Computed values

formula  symmetry  case  method  result  observed
cesium zinc indium arsenide CsZnInAs2  P4_2/mmc  -  HSE06+D3  theoretical direct band gap 0.71 eV; density 5.78 g/cm3; energy relative to competing phases -21 meV atom⁻¹  -
zirconium niobium nitride Zr3NbN2  Amm2  (120) slab  PBEsol  surface energy γ 2.24 J m-2  -
nitrosonium hexafluorophosphate  Cc  -  BSE on r²SCAN  X-ray linear dichroism (XLD) at the oxygen K edge 15.47 Mb; BSE core-exciton binding energy of the first O K-edge peak 7.9 eV  -
manganese tungsten silicide Mn2WSi  Fm-3m  -  r2SCAN  net magnetic moment μ 0.00 μB/atom  -
tungsten aluminum germanide WAlGe  C2/c  -  r2SCAN  bulk modulus B 185 GPa  -
YCuSnSe3  R3m  -  r2SCAN  bulk modulus B 59 GPa  -
realgar (tetraarsenic tetrasulfide)  P2_1/c  -  r²SCAN+rVV10  mean atomic volume 25.0 Å³ per atom  volume 25.00 Å³/atom (293 K, diffraction)
InS  P-3m1  -  r²SCAN+rVV10  net magnetic moment μ 0.00 μB/atom  -